Calculated properties

rev-vdW-DF2 gives Ga4TeSe3 (P3m1, trigonal) (remark: doubtful: it includes the strain energy of another functional's geometry) a formation energy of -0.48 eV per atom. MACE-MPA-0 (machine-learned potential) predicts that NaFeF3 (Cmcm) has a volume of 12.8 Å³ per atom. Experimentally, NaFeF3 (Cmcm) has a volume of 11.95 Å³/atom (300 K, diffraction). hybrid DFT (HSE06) predicts that VTaO5 (Pnma, orthorhombic) has a computed band gap of 3.49 eV. DFT-PBE predicts that Cs2MnS2 (Ibam) has a longest distance from S to its first shell of neighbours of 2.453 Å. DFT-PBEsol gives Ag3AuO2 (R-3m, rhombohedral) (at 7.5 GPa) a volume of 15.5 Å³ per atom. DFT-PBE predicts that In4Sb3As (P-43m, cubic) (with the lattice vectors of In4Sb3P) has a mean distance to the nearest neighbour of 2.752 Å and a mean distance from the As site to its 4 nearest neighbours of 2.704 Å. DFT-PBEsol predicts that CdPbSSe (R3m, rhombohedral) ((11-20) plane strained biaxially by +2%) has a lattice constant a of 4.118 Å, a lattice constant c of 20.32 Å, a density of 7.336 g/cm³, a mean distance to the nearest neighbour of 2.809 Å, a shortest distance from Se to its first shell of neighbours of 2.832 Å and a longest distance from Se to its first shell of neighbours of 3.029 Å. LDA (VWN) predicts that hexagonal antiperovskite Ba3LiN has a density of states within about 0.2 eV of the Fermi level of 0.783 states/eV per atom.